Calculated properties

We ran hybrid DFT (HSE06) on PbMnTeI₂ (P3m1, no. 156) and found that its computed VBM–CBM gap is 2.1 eV. We ran DFT-PBEsol on Rb2NaAlCl6 (Fm-3m) and found that its computed VBM–CBM gap is 4.2 eV. We ran DFT (r2SCAN) on IrSi₂As₃ (P2₁/m, no. 11) and found that its computed VBM–CBM gap is 0.0 eV. We ran DFT (r2SCAN) on Pt₃SeSBr₂ (Imm2, no. 44) and found that its computed VBM–CBM gap is 0.7 eV. In the lab, HoBi (Fm-3m) shows a band gap of 0 eV (metallic, no gap). We ran DFT (r2SCAN) on NaCl-type holmium monobismuthide (remark: 4f levels left out) and found that its computed VBM–CBM gap is 0.0 eV. When ordered LiSn₀.₅Ge₀.₅S₂ (Cm, no. 8) is calculated with G0W0 with spin-orbit coupling, the computed VBM–CBM gap is 3.0 eV. When LaBr₄O₂(ClO₂) (P1̄, no. 2) is calculated with hybrid DFT (HSE06), the computed VBM–CBM gap is 2.4 eV. We ran r²SCAN+rVV10 on magnesium tetraphosphide (MgP₄) (P2₁/c, no. 14) and found that its computed VBM–CBM gap is 0.7 eV.